Relaxed structures from a DFT study of interstitial Pt in RuSi (P213)

They can include metastable forms and reference structures, such as a clean host or a free molecule. Learned potentials proposed many of the starting structures, and made any amorphous part.

A periodic cell (PtRu36Si36, charge +1, atomic moments summing to 1 μB), relaxed in r2SCAN with forces of up to 0.15 eV/Å left:
73
Lattice="0 -4.7051 -9.4102 -9.4102 0 4.7051 -4.7051 9.4102 0" pbc="T T T"
Ru -5.273 2.81 -7.659
Si -2.741 -2.778 -7.449
Si -5.145 0.335 -6.679
Si -5.114 5.061 -6.671
Ru -2.928 -0.6 -6.522
Ru -7.607 -0.546 -6.478
Ru -7.503 4.104 -6.478
Si -4.906 -4.332 -6.443
Ru -1.748 -2.922 -5.269
Ru -11.251 1.748 -5.299
Ru -6.479 1.733 -5.281
Ru -6.501 -2.959 -5.235
Si -9 2.724 -5.171
Si -4.303 2.711 -5.186
Si -4.284 -1.968 -5.137
Si -9.004 -1.946 -5.109
Si -11.356 -0.463 -4.359
Si -1.881 -0.458 -4.334
Si -6.647 -0.442 -4.263
Ru -8.916 0.537 -4.262
Si -11.372 4.245 -4.261
Si -6.584 4.276 -4.305
Ru -8.859 -4.179 -4.152
Ru -4.095 0.528 -4.209
Ru -8.805 5.217 -4.164
Ru -4.137 5.228 -4.211
Ru -5.204 -1.874 -2.957
Ru -10.021 -1.827 -2.967
Ru -9.967 2.86 -2.963
Ru -5.236 2.87 -2.976
Si -7.487 1.926 -2.898
Ru -5.214 7.567 -2.934
Si -7.491 -2.767 -2.804
Si -12.185 1.861 -2.812
Si -2.75 1.897 -2.797
Si -7.441 6.638 -2.819
Si -5.018 0.517 -2.087
Ru -7.8 -0.485 -2.035
Si -9.936 0.392 -2.048
Si -9.786 5.035 -1.98
Si -5.097 5.079 -2.003
Ru -7.584 4.112 -1.855
Ru -2.847 -0.571 -1.822
Ru -12.344 4.035 -1.842
Ru -2.911 4.112 -1.844
Ru -6.518 1.848 -0.67
Ru -11.179 1.739 -0.592
Ru -1.764 1.768 -0.608
Ru -11.242 6.202 -0.617
Ru -6.469 6.434 -0.613
Si -8.923 -1.917 -0.451
Pt -5.94 -0.824 -0.476
Si -8.975 2.721 -0.454
Si -4.27 2.743 -0.44
Si -8.803 7.252 -0.433
Si -4.288 7.38 -0.428
Si -11.397 4.112 0.383
Si -6.591 4.214 0.354
Si -6.553 8.96 0.374
Ru -8.774 5.156 0.533
Ru -4.159 5.165 0.527
Ru -8.8 0.538 0.57
Ru -3.978 0.575 0.591
Si -6.415 0.415 1.225
Ru -5.343 2.787 1.795
Ru -9.969 2.87 1.785
Si -7.482 6.589 1.944
Si -12.151 6.657 1.859
Ru -9.88 7.55 1.893
Si -7.713 2.052 2.094
Si -9.845 5.109 2.721
Si -9.825 0.351 2.758
Ru -12.32 8.819 2.974

A periodic cell (PtRu36Si36), relaxed in r2SCAN with forces of up to 0.13 eV/Å left:
73
Lattice="0 -4.7051 -9.4102 -9.4102 0 4.7051 -4.7051 9.4102 0" pbc="T T T"
Ru -5.306 2.758 -7.714
Si -2.836 -2.742 -7.418
Si -5.379 5.349 -7.072
Si -5.212 0.331 -6.729
Si -5.132 -4.289 -6.626
Ru -7.629 -0.594 -6.509
Ru -2.943 -0.545 -6.496
Ru -7.647 4.162 -6.525
Si -4.004 2.152 -5.534
Pt -5.199 3.956 -5.388
Ru -6.466 -2.882 -5.252
Ru -1.805 -2.843 -5.154
Ru -6.527 1.665 -5.243
Ru -11.167 1.788 -5.233
Si -9.029 -1.919 -5.135
Si -4.271 -1.93 -5.061
Si -8.967 2.737 -5.104
Si -6.665 -0.502 -4.274
Si -1.91 -0.471 -4.256
Si -11.338 -0.425 -4.29
Ru -8.83 -4.103 -4.239
Si -11.309 4.332 -4.233
Ru -8.851 0.511 -4.15
Ru -4.102 0.454 -4.07
Ru -8.933 5.27 -4.093
Si -6.901 4.287 -4.016
Ru -4.02 5.462 -3.926
Ru -9.996 -1.778 -2.897
Ru -5.276 -1.815 -2.858
Si -12.105 1.929 -2.87
Ru -9.925 2.843 -2.907
Si -7.472 1.892 -2.758
Ru -5.237 2.855 -2.824
Si -7.48 6.662 -2.757
Ru -5.25 7.666 -2.815
Si -7.457 -2.834 -2.718
Si -2.795 1.932 -2.737
Si -9.792 0.406 -1.932
Si -5.116 0.39 -1.886
Si -9.863 5.088 -1.885
Si -5.09 5.083 -1.861
Ru -7.623 -0.592 -1.787
Ru -7.635 4.119 -1.755
Ru -2.856 4.142 -1.759
Ru -12.135 4.177 -1.84
Ru -2.911 -0.578 -1.738
Ru -6.52 1.762 -0.552
Ru -6.528 6.431 -0.569
Ru -11.144 1.728 -0.546
Ru -1.82 1.778 -0.545
Ru -11.173 6.531 -0.502
Si -4.303 7.447 -0.457
Si -8.977 2.732 -0.38
Si -4.292 2.74 -0.444
Si -8.979 7.442 -0.392
Si -8.995 -1.884 -0.34
Si -6.627 -0.439 0.42
Si -11.355 4.296 0.434
Si -6.668 4.257 0.433
Si -6.684 8.951 0.413
Ru -4.131 5.232 0.523
Ru -8.819 0.532 0.594
Ru -4.159 0.562 0.573
Ru -8.868 5.236 0.585
Ru -9.991 2.87 1.791
Ru -5.271 2.877 1.772
Ru -9.93 7.621 1.818
Si -7.46 1.91 1.954
Si -7.529 6.62 1.955
Si -12.075 6.726 2.028
Si -9.798 0.437 2.803
Si -9.842 5.077 2.779
Ru -12.264 8.875 2.96

A periodic cell (PtRu36Si36, charge -2), relaxed in r2SCAN with forces of up to 0.19 eV/Å left:
73
Lattice="0 -4.7051 -9.4102 -9.4102 0 4.7051 -4.7051 9.4102 0" pbc="T T T"
Si -2.73 -2.765 -7.576
Ru -5.296 2.907 -7.598
Si -5.382 0.624 -7.081
Si -5.236 -4.336 -6.754
Si -5.111 5.103 -6.636
Ru -7.675 -0.49 -6.539
Ru -2.745 -0.517 -6.549
Ru -7.676 4.157 -6.509
Si -4.042 -2.578 -5.509
Pt -5.229 -0.76 -5.387
Ru -1.759 -2.981 -5.255
Ru -11.177 1.835 -5.255
Ru -6.574 -3.051 -5.196
Si -8.955 -1.973 -5.106
Ru -6.519 1.862 -5.132
Si -8.983 2.789 -5.042
Si -4.301 2.816 -5.042
Si -1.957 -0.407 -4.27
Si -11.379 4.205 -4.263
Si -6.632 4.219 -4.266
Si -11.317 -0.367 -4.231
Ru -8.884 -4.213 -4.146
Ru -8.963 0.576 -4.077
Ru -4.122 5.242 -4.109
Si -6.946 -0.449 -4.026
Ru -8.814 5.129 -4.048
Ru -4.031 0.756 -3.916
Ru -9.94 -1.869 -2.911
Ru -5.29 7.577 -2.921
Si -7.461 -2.81 -2.787
Ru -5.241 -1.813 -2.795
Si -7.474 1.951 -2.76
Ru -10.001 2.892 -2.839
Ru -5.248 2.969 -2.81
Si -12.179 1.877 -2.709
Si -2.666 2.027 -2.682
Si -7.523 6.645 -2.741
Si -9.884 0.383 -1.881
Si -5.084 0.386 -1.852
Si -9.82 5.096 -1.867
Si -5.095 5.148 -1.898
Ru -2.832 -0.556 -1.761
Ru -12.345 4.118 -1.778
Ru -2.849 4.179 -1.751
Ru -7.66 -0.58 -1.748
Ru -7.611 4.117 -1.727
Ru -6.527 1.731 -0.566
Ru -11.241 6.476 -0.557
Ru -11.183 1.824 -0.491
Ru -1.761 1.802 -0.534
Si -4.288 2.736 -0.474
Ru -6.533 6.48 -0.549
Si -9 -1.975 -0.39
Si -8.985 2.741 -0.389
Si -9.004 7.461 -0.448
Si -4.335 7.498 -0.436
Si -6.678 -0.446 0.427
Si -6.691 4.247 0.435
Si -11.339 4.277 0.42
Si -6.623 8.995 0.424
Ru -4.129 0.5 0.503
Ru -8.884 5.276 0.549
Ru -4.124 5.322 0.456
Ru -8.865 0.548 0.599
Ru -5.232 2.766 1.669
Ru -9.932 2.928 1.818
Ru -9.99 7.588 1.771
Si -7.49 1.946 1.96
Si -12.176 6.626 1.952
Si -7.551 6.655 2.002
Si -9.844 0.375 2.784
Si -9.848 5.143 2.776
Ru -12.34 8.824 2.902

A periodic cell (PtRu36Si36, charge +1, atomic moments summing to 1 μB), relaxed in r2SCAN with forces of up to 0.14 eV/Å left:
73
Lattice="0 -4.7051 -9.4102 -9.4102 0 4.7051 -4.7051 9.4102 0" pbc="T T T"
Ru -5.262 2.932 -7.634
Si -2.8 -2.73 -7.468
Si -4.988 0.653 -6.812
Si -5.079 -4.317 -6.67
Si -5.145 5.138 -6.672
Ru -7.675 -0.505 -6.594
Ru -2.878 -0.516 -6.492
Ru -7.589 4.154 -6.518
Ru -6.42 -3.033 -5.35
Si -9.183 -1.977 -5.296
Ru -6.451 1.784 -5.285
Ru -11.291 1.867 -5.276
Ru -1.793 -2.921 -5.246
Si -4.085 -2.086 -5.092
Si -5.84 -0.584 -5.089
Si -4.279 2.78 -5.079
Si -9.059 2.898 -5.138
Si -11.324 -0.382 -4.297
Si -1.884 -0.379 -4.286
Si -11.386 4.27 -4.311
Si -6.622 4.251 -4.299
Ru -8.856 -4.144 -4.201
Ru -9.061 0.788 -4.228
Ru -4.056 0.559 -4.121
Ru -8.804 5.216 -4.131
Ru -4.177 5.251 -4.119
Pt -7.576 -1.15 -3.938
Ru -5.184 -1.862 -2.85
Ru -10.025 -1.833 -2.86
Ru -5.277 2.874 -2.885
Ru -10.028 2.99 -2.898
Ru -5.296 7.601 -2.905
Si -7.479 1.874 -2.765
Si -12.175 1.978 -2.779
Si -2.8 1.981 -2.735
Si -7.494 6.632 -2.722
Si -7.517 -2.93 -2.549
Si -9.838 0.44 -1.948
Si -5.165 0.405 -1.944
Si -9.797 5.147 -1.899
Si -5.156 5.102 -1.935
Ru -2.922 -0.555 -1.758
Ru -7.608 4.122 -1.786
Ru -12.36 4.166 -1.781
Ru -2.934 4.173 -1.784
Ru -7.611 -0.498 -1.537
Ru -11.205 1.82 -0.567
Ru -1.871 1.791 -0.557
Ru -6.514 1.837 -0.503
Ru -11.215 6.463 -0.488
Ru -6.511 6.488 -0.547
Si -9.022 -1.949 -0.376
Si -9.02 2.799 -0.408
Si -4.315 2.803 -0.392
Si -9.015 7.473 -0.411
Si -4.331 7.516 -0.447
Si -11.393 4.277 0.429
Si -6.665 4.291 0.426
Si -6.676 9.001 0.424
Ru -4.12 5.303 0.499
Si -6.637 -0.334 0.562
Ru -8.889 0.612 0.611
Ru -4.164 0.596 0.577
Ru -8.872 5.271 0.553
Ru -10.019 2.929 1.791
Ru -5.242 3.005 1.843
Ru -9.969 7.617 1.805
Si -7.471 1.973 1.91
Si -12.207 6.667 1.921
Si -7.483 6.651 1.932
Si -9.876 0.402 2.776
Si -9.906 5.163 2.756
Ru -12.354 8.865 2.881

A periodic cell (PtRu36Si36), relaxed in r2SCAN with forces of up to 0.15 eV/Å left:
73
Lattice="0 -4.7051 -9.4102 -9.4102 0 4.7051 -4.7051 9.4102 0" pbc="T T T"
Si -2.681 -2.765 -7.603
Ru -5.283 2.938 -7.616
Si -5.332 0.653 -7.059
Si -5.213 -4.365 -6.752
Si -5.079 5.123 -6.656
Ru -2.723 -0.515 -6.566
Ru -7.637 -0.533 -6.531
Ru -7.643 4.175 -6.515
Si -3.987 -2.567 -5.572
Pt -5.182 -0.763 -5.389
Ru -6.527 -3.032 -5.262
Ru -1.723 -2.964 -5.272
Ru -11.167 1.834 -5.268
Ru -6.503 1.866 -5.176
Si -8.96 -1.96 -5.124
Si -8.971 2.789 -5.081
Si -4.288 2.842 -5.064
Si -11.305 -0.361 -4.254
Si -1.945 -0.397 -4.289
Si -11.364 4.214 -4.292
Si -6.609 4.246 -4.277
Ru -8.846 -4.184 -4.167
Ru -8.925 0.582 -4.112
Ru -8.797 5.166 -4.083
Ru -4.106 5.248 -4.128
Si -6.897 -0.41 -4.035
Ru -4.019 0.777 -3.953
Ru -9.918 -1.845 -2.929
Ru -9.973 2.901 -2.875
Ru -5.283 7.586 -2.934
Si -7.464 -2.802 -2.775
Ru -5.232 -1.84 -2.829
Si -7.475 1.971 -2.771
Ru -5.247 2.975 -2.835
Si -7.499 6.653 -2.757
Si -12.154 1.885 -2.738
Si -2.656 2.032 -2.698
Si -9.857 0.395 -1.904
Si -5.083 0.393 -1.884
Si -9.812 5.106 -1.899
Si -5.089 5.155 -1.92
Ru -7.63 -0.572 -1.774
Ru -2.848 -0.545 -1.782
Ru -12.319 4.126 -1.806
Ru -7.608 4.141 -1.751
Ru -2.847 4.18 -1.764
Ru -6.52 1.736 -0.587
Ru -11.218 6.478 -0.567
Ru -6.52 6.502 -0.565
Ru -11.164 1.837 -0.522
Ru -1.749 1.799 -0.548
Si -4.299 2.756 -0.476
Si -8.989 7.459 -0.461
Si -8.967 -1.959 -0.395
Si -8.969 2.748 -0.409
Si -4.318 7.502 -0.446
Si -6.662 -0.439 0.412
Si -11.323 4.278 0.403
Si -6.669 4.272 0.401
Ru -4.123 5.317 0.447
Si -6.626 8.994 0.396
Ru -4.125 0.54 0.504
Ru -8.861 0.54 0.566
Ru -8.852 5.28 0.561
Ru -5.303 2.775 1.678
Ru -9.921 2.928 1.802
Ru -9.969 7.593 1.754
Si -7.523 1.928 1.935
Si -12.159 6.626 1.936
Si -7.525 6.678 1.975
Si -9.836 0.384 2.758
Si -9.828 5.133 2.768
Ru -12.331 8.825 2.883

A periodic cell (PtRu80Si80, charge +3, atomic moments summing to 1 μB), relaxed in r2SCAN:
161
Lattice="4.7051 9.4102 9.4102 9.4102 -4.7051 9.4102 4.7051 9.4102 -9.4102" pbc="T T T"
Ru 6.502 8.849 -6.507
Si 5.111 7.502 -5.156
Si 7.477 8.992 -4.296
Si 7.472 13.711 -4.263
Ru 5.334 5.311 -4.217
Ru 5.279 9.983 -4.16
Ru 8.853 7.627 -2.919
Ru 4.125 7.694 -2.939
Ru 8.848 12.324 -2.92
Si 6.669 6.635 -2.762
Si 6.649 11.345 -2.774
Si 3.843 5.421 -2.536
Si 8.989 5.128 -1.946
Si 8.994 9.827 -1.941
Si 8.986 14.534 -1.94
Ru 6.562 4.172 -1.787
Ru 6.481 8.838 -1.796
Ru 11.199 8.86 -1.791
Pt 3.995 4.183 -0.736
Ru 2.86 1.729 -0.563
Ru 7.668 6.529 -0.563
Ru 12.3 6.488 -0.565
Ru 7.622 11.193 -0.568
Si 5.383 2.479 -0.437
Si 5.102 7.473 -0.402
Si 9.85 7.485 -0.404
Si 9.818 12.188 -0.419
Si 7.566 4.315 0.424
Si 12.169 4.28 0.42
Si 7.477 8.992 0.413
Si 12.165 9.009 0.419
Si 7.478 13.7 0.408
Ru 0.54 0.545 0.557
Ru 9.974 5.264 0.578
Ru 5.271 9.965 0.553
Ru 9.976 9.986 0.566
Ru 9.964 14.689 0.557
Si 2.304 4.033 0.671
Ru 5.492 5.378 0.752
Ru 4.211 2.904 1.83
Ru 8.857 2.895 1.793
Ru 4.145 7.648 1.811
Ru 8.887 7.648 1.802
Ru 13.55 7.607 1.777
Ru 8.848 12.332 1.786
Ru 8.838 17.022 1.804
Si 11.349 6.652 1.94
Si 6.648 11.34 1.924
Si 11.353 11.36 1.93
Si 11.349 16.05 1.936
Si 1.946 1.874 1.966
Si 6.64 1.94 1.967
Si 6.728 6.746 2.026
Si 4.308 0.406 2.791
Si 4.333 5.118 2.821
Si 8.996 5.119 2.784
Si 13.695 5.118 2.763
Si 9.012 9.841 2.769
Si 13.664 9.816 2.803
Si 8.996 14.54 2.757
Ru 11.196 4.134 2.921
Ru 6.5 8.893 2.931
Ru 11.22 8.863 2.917
Ru 11.212 13.571 2.901
Ru 6.551 4.158 2.984
Ru 2.92 1.784 4.14
Ru 7.608 1.79 4.144
Ru 12.323 6.502 4.136
Ru 7.617 11.205 4.136
Ru 12.318 11.219 4.145
Ru 12.35 15.919 4.129
Ru 12.307 1.764 4.166
Ru 7.636 6.523 4.183
Si 9.842 12.165 4.232
Si 5.131 2.768 4.283
Si 9.797 2.775 4.276
Si 5.107 7.485 4.284
Si 9.839 7.49 4.297
Si 14.513 7.466 4.293
Si 14.526 12.181 4.285
Si 7.455 -0.413 5.121
Si 12.159 4.32 5.102
Si 7.466 9.002 5.133
Si 12.18 9 5.123
Si 7.373 13.605 5.057
Si 12.219 13.717 5.112
Ru 9.915 0.558 5.232
Si 7.472 4.322 5.157
Ru 5.26 0.565 5.271
Ru 5.254 5.285 5.274
Ru 9.966 5.288 5.261
Ru 5.255 9.973 5.268
Ru 9.971 9.964 5.255
Ru 14.666 9.978 5.272
Ru 14.674 14.669 5.268
Ru 8.892 12.282 6.413
Ru 8.818 -1.807 6.475
Ru 8.826 2.927 6.494
Ru 4.119 7.616 6.485
Ru 8.848 7.631 6.509
Ru 13.553 7.616 6.492
Ru 13.55 12.316 6.495
Si 6.625 -2.769 6.641
Si 6.622 1.957 6.636
Si 11.21 2.049 6.595
Si 11.346 6.648 6.643
Si 6.636 6.652 6.645
Si 6.623 11.323 6.627
Si 11.368 11.332 6.629
Si 16.04 11.349 6.647
Si 8.891 0.436 7.43
Ru 11.057 -0.504 7.527
Si 8.974 5.145 7.462
Si 13.717 5.167 7.471
Si 8.997 9.815 7.459
Si 13.716 9.804 7.467
Ru 6.485 4.16 7.62
Ru 11.168 4.198 7.595
Ru 6.47 8.835 7.622
Ru 11.204 8.844 7.606
Ru 15.913 8.841 7.62
Ru 15.891 13.553 7.626
Ru 7.599 1.824 8.846
Si 9.766 -1.981 8.943
Ru 12.216 1.918 8.862
Ru 7.613 6.502 8.851
Ru 12.328 6.497 8.85
Ru 12.37 11.178 8.852
Ru 17.024 11.201 8.85
Si 9.817 2.818 9.014
Si 5.099 7.474 8.997
Si 9.826 7.468 8.993
Si 14.539 7.464 8.997
Si 14.564 12.161 9.008
Si 7.464 4.308 9.824
Si 12.165 4.278 9.816
Si 7.451 8.95 9.822
Si 12.205 8.955 9.811
Ru 9.865 0.604 10.017
Ru 9.974 5.28 9.964
Ru 10.007 9.879 10.001
Ru 14.684 9.954 9.973
Ru 8.832 2.943 11.203
Ru 8.846 7.613 11.207
Ru 13.554 7.605 11.2
Si 11.345 1.966 11.322
Si 11.345 6.639 11.35
Si 16.052 11.332 11.361
Si 9.006 5.138 12.169
Si 13.696 5.133 12.172
Si 13.679 9.819 12.168
Ru 11.195 4.146 12.324
Ru 11.204 8.836 12.339
Ru 15.889 8.839 12.297
Ru 11.187 -0.569 12.368
Ru 12.31 1.782 13.539
Ru 12.314 6.481 13.549
Si 9.839 7.466 13.706
Si 14.505 7.458 13.678
Si 12.165 4.284 14.526
Si 13.672 5.103 16.873

A periodic cell (PtRu80Si80, charge +2), relaxed in r2SCAN with forces of up to 0.31 eV/Å left:
161
Lattice="4.7051 9.4102 9.4102 9.4102 -4.7051 9.4102 4.7051 9.4102 -9.4102" pbc="T T T"
Ru 6.514 8.848 -6.506
Si 5.052 7.594 -5.142
Si 7.485 8.978 -4.297
Si 7.529 13.671 -4.303
Ru 5.073 5.472 -4.224
Ru 5.288 9.987 -4.151
Ru 8.868 7.6 -2.918
Ru 4.101 7.688 -2.918
Ru 8.876 12.308 -2.908
Si 6.653 6.601 -2.814
Si 6.669 11.339 -2.773
Si 4.28 5.141 -1.956
Si 8.993 5.112 -1.963
Si 9.001 9.808 -1.941
Si 8.998 14.518 -1.927
Ru 6.51 8.825 -1.812
Ru 11.213 8.854 -1.775
Ru 6.515 4.182 -1.543
Ru 7.61 6.511 -0.567
Ru 7.627 11.178 -0.572
Ru 2.91 1.783 -0.549
Ru 12.341 6.497 -0.548
Si 5.1 2.75 -0.388
Si 5.12 7.478 -0.427
Si 9.822 7.473 -0.418
Si 9.821 12.163 -0.425
Si 2.789 4.305 0.426
Si 12.175 4.302 0.429
Si 7.474 8.981 0.405
Si 12.184 8.996 0.425
Si 7.475 13.705 0.412
Ru 0.571 0.559 0.566
Si 7.506 4.358 0.561
Ru 5.263 5.298 0.609
Ru 9.969 5.278 0.555
Ru 5.281 9.961 0.552
Ru 9.971 9.971 0.562
Ru 9.95 14.684 0.559
Ru 4.167 2.9 1.797
Ru 8.874 2.911 1.807
Ru 4.15 7.628 1.787
Ru 8.845 7.617 1.785
Ru 13.578 7.608 1.78
Ru 8.823 12.314 1.765
Ru 8.845 17.049 1.798
Si 1.963 1.924 1.936
Si 6.664 1.935 1.944
Si 11.365 6.629 1.928
Si 6.643 6.662 1.95
Si 11.376 11.332 1.904
Si 6.624 11.353 1.929
Si 11.348 16.06 1.934
Si 13.763 9.769 2.724
Si 8.904 14.561 2.749
Si 4.316 0.424 2.765
Si 4.303 5.099 2.778
Si 9.003 5.141 2.771
Si 13.712 5.138 2.761
Si 8.988 9.798 2.759
Ru 11.142 13.582 2.819
Ru 6.514 4.142 2.934
Ru 11.188 4.184 2.904
Ru 6.493 8.844 2.918
Ru 11.201 8.808 2.882
Ru 2.94 1.777 4.146
Ru 12.238 1.861 4.14
Ru 12.341 6.501 4.149
Ru 12.418 11.05 4.055
Ru 7.567 11.178 4.132
Si 9.66 12.11 4.11
Ru 12.385 15.887 4.113
Ru 7.631 1.788 4.151
Ru 7.62 6.499 4.151
Si 5.143 2.75 4.297
Si 9.822 2.786 4.3
Si 5.145 7.466 4.302
Si 9.819 7.481 4.288
Si 14.552 7.47 4.287
Si 14.759 11.995 4.288
Si 13.006 13.514 4.307
Si 7.492 -0.413 5.123
Si 7.483 4.295 5.133
Si 12.155 4.314 5.113
Si 12.183 8.926 5.096
Si 7.466 8.979 5.124
Si 7.473 13.737 5.133
Ru 9.981 9.939 5.215
Ru 5.288 0.55 5.276
Ru 9.966 0.566 5.285
Ru 5.282 5.256 5.283
Ru 9.968 5.285 5.266
Ru 14.755 9.9 5.276
Ru 5.266 9.963 5.281
Ru 14.789 14.686 5.279
Pt 11.276 12.94 5.472
Ru 8.867 -1.778 6.511
Ru 8.849 2.922 6.509
Ru 4.152 7.605 6.502
Ru 8.847 7.622 6.508
Ru 13.573 7.622 6.504
Ru 8.805 12.3 6.538
Ru 13.676 12.257 6.54
Si 11.365 6.629 6.644
Si 6.684 -2.742 6.681
Si 6.656 1.933 6.66
Si 11.334 1.957 6.652
Si 6.646 6.641 6.654
Si 16.062 11.337 6.682
Si 6.62 11.351 6.664
Si 11.338 11.153 6.853
Si 8.991 9.837 7.449
Si 9.007 0.427 7.493
Si 8.995 5.131 7.465
Si 13.731 5.142 7.47
Si 13.759 9.826 7.489
Ru 11.207 -0.554 7.641
Ru 6.498 4.139 7.638
Ru 11.198 4.159 7.618
Ru 6.495 8.846 7.622
Ru 11.211 8.832 7.609
Ru 15.937 8.829 7.63
Ru 15.934 13.565 7.639
Ru 12.333 1.801 8.843
Ru 12.358 6.506 8.84
Ru 7.628 1.806 8.878
Ru 7.612 6.494 8.853
Ru 12.365 11.148 8.906
Ru 17.043 11.207 8.859
Si 9.841 -1.939 8.999
Si 9.832 2.794 9.007
Si 5.121 7.481 9.004
Si 9.81 7.497 8.969
Si 14.558 7.469 9
Si 14.554 12.173 8.994
Si 7.466 4.296 9.836
Si 12.224 4.297 9.795
Si 7.472 8.995 9.814
Si 12.186 8.963 9.834
Ru 10.027 5.304 9.902
Ru 9.99 0.59 9.976
Ru 9.986 9.965 9.969
Ru 14.703 9.97 9.99
Ru 8.887 3 11.239
Ru 8.873 7.643 11.184
Ru 13.587 7.625 11.2
Si 11.377 1.954 11.332
Si 11.407 6.661 11.326
Si 16.039 11.384 11.339
Si 9.157 5.356 12.003
Si 13.716 5.124 12.173
Si 13.712 9.828 12.187
Ru 11.244 -0.58 12.312
Ru 11.252 4.17 12.314
Ru 11.217 8.851 12.319
Ru 15.905 8.859 12.34
Ru 12.364 6.517 13.55
Ru 12.365 1.79 13.553
Si 9.868 7.483 13.714
Si 14.546 7.479 13.72
Si 12.25 4.307 14.529
Si 13.705 5.111 16.897

A periodic cell (PtRu80Si80), relaxed in r2SCAN:
161
Lattice="4.7051 9.4102 9.4102 9.4102 -4.7051 9.4102 4.7051 9.4102 -9.4102" pbc="T T T"
Ru 6.479 8.809 -6.475
Si 5.093 7.465 -5.107
Ru 7.645 11.171 -5.144
Si 7.451 8.971 -4.249
Si 7.468 13.736 -4.222
Ru 5.26 5.282 -4.126
Ru 5.248 9.985 -4.14
Ru 4.135 7.641 -2.928
Ru 8.851 7.63 -2.897
Ru 8.865 12.342 -2.886
Si 6.632 6.655 -2.755
Si 6.646 11.354 -2.754
Si 4.247 5.109 -1.942
Si 8.976 5.125 -1.926
Si 9.001 9.841 -1.922
Si 8.995 14.553 -1.923
Ru 6.478 4.169 -1.757
Ru 6.494 8.868 -1.792
Ru 11.195 8.873 -1.758
Ru 7.608 6.523 -0.558
Ru 12.204 6.459 -0.594
Ru 7.614 11.213 -0.551
Si 5.166 2.724 -0.405
Si 5.145 7.526 -0.385
Si 9.808 7.474 -0.411
Si 9.811 12.206 -0.407
Si 7.487 4.303 0.419
Si 12.164 4.265 0.403
Si 7.469 9.011 0.42
Si 7.459 13.712 0.426
Ru 0.52 0.467 0.508
Si 12.123 9.069 0.47
Pt 1.714 3.023 0.614
Ru 9.936 5.25 0.568
Ru 5.302 5.302 0.592
Ru 5.27 9.978 0.577
Ru 9.947 10 0.576
Ru 9.962 14.703 0.56
Si 3.014 4.78 0.707
Ru 4.246 2.846 1.832
Ru 8.824 2.908 1.792
Ru 4.127 7.642 1.828
Ru 8.84 7.632 1.791
Ru 13.458 7.626 1.849
Ru 8.835 12.343 1.796
Ru 8.82 17.02 1.814
Si 6.614 1.936 1.944
Si 11.327 11.386 1.948
Si 11.288 6.637 1.957
Si 6.643 6.678 1.959
Si 6.639 11.359 1.95
Si 11.347 16.031 1.952
Si 1.754 1.684 2.35
Si 13.643 5.106 2.748
Si 4.306 0.445 2.758
Si 8.973 5.109 2.772
Si 8.985 9.831 2.777
Si 13.675 9.847 2.798
Si 8.983 14.547 2.77
Ru 11.18 4.141 2.909
Ru 6.501 4.164 2.939
Si 4.305 5.103 2.853
Ru 6.491 8.861 2.935
Ru 11.178 8.85 2.919
Ru 11.182 13.583 2.928
Ru 7.61 1.805 4.142
Ru 12.305 1.793 4.147
Ru 7.614 6.499 4.142
Ru 7.614 11.204 4.146
Ru 12.317 11.214 4.139
Ru 12.295 6.494 4.157
Ru 12.316 15.919 4.171
Si 5.137 2.756 4.297
Si 9.804 2.784 4.291
Si 5.113 7.494 4.314
Si 9.82 7.457 4.276
Si 14.49 7.499 4.314
Si 9.823 12.176 4.266
Si 14.506 12.208 4.315
Si 7.46 -0.389 5.112
Si 7.464 4.304 5.132
Si 12.164 4.288 5.113
Si 7.465 9.001 5.135
Si 12.185 9.003 5.119
Si 7.465 13.712 5.145
Si 12.156 13.716 5.134
Ru 9.941 0.591 5.247
Ru 9.99 9.963 5.23
Ru 5.285 0.569 5.293
Ru 9.962 5.25 5.253
Ru 5.256 5.28 5.28
Ru 5.25 10 5.278
Ru 14.666 10.003 5.299
Ru 14.658 14.686 5.277
Ru 8.905 12.313 6.449
Ru 8.82 -1.766 6.46
Ru 8.834 2.93 6.503
Ru 4.136 7.64 6.511
Ru 8.867 7.574 6.47
Ru 13.566 7.616 6.496
Ru 13.517 12.344 6.502
Si 6.597 -2.74 6.621
Si 11.358 1.936 6.629
Si 6.656 6.621 6.643
Si 11.361 6.616 6.636
Si 6.68 11.361 6.608
Si 11.327 11.366 6.642
Si 6.632 1.962 6.655
Si 16.052 11.359 6.658
Si 9.095 9.721 7.376
Ru 11.255 -0.501 7.497
Si 9.01 0.502 7.453
Si 8.991 5.137 7.462
Si 13.698 5.128 7.464
Si 13.693 9.823 7.479
Ru 6.492 4.171 7.624
Ru 11.188 4.168 7.602
Ru 6.513 8.8 7.563
Ru 11.247 8.815 7.6
Ru 15.902 8.853 7.631
Ru 15.87 13.532 7.625
Si 9.347 -1.658 8.747
Ru 7.809 11.009 8.674
Ru 12.358 1.925 8.832
Ru 12.316 11.2 8.84
Ru 7.59 1.84 8.859
Ru 7.631 6.503 8.857
Ru 12.342 6.495 8.852
Ru 17.017 11.203 8.861
Si 9.791 2.846 9.005
Si 5.104 7.504 8.999
Si 9.835 7.484 9.01
Si 14.535 7.474 9.007
Si 14.506 12.173 8.999
Si 7.452 4.319 9.831
Si 12.176 4.309 9.826
Si 7.465 8.944 9.789
Si 12.21 8.986 9.811
Ru 9.884 0.677 9.995
Ru 9.98 5.291 9.979
Ru 10.027 9.902 9.956
Ru 14.665 9.974 9.976
Ru 8.818 2.975 11.212
Ru 8.828 7.625 11.226
Ru 13.552 7.619 11.213
Si 11.298 2.005 11.412
Si 11.346 6.655 11.361
Si 16.031 11.346 11.359
Si 13.695 5.133 12.193
Si 8.988 5.155 12.19
Si 13.69 9.826 12.184
Ru 11.185 4.172 12.345
Ru 11.193 8.847 12.336
Ru 15.9 8.856 12.337
Ru 11.203 -0.471 12.418
Ru 12.315 1.828 13.594
Ru 12.307 6.5 13.563
Si 9.813 7.485 13.711
Si 14.519 7.478 13.682
Si 12.162 4.306 14.556
Si 13.719 5.118 16.916
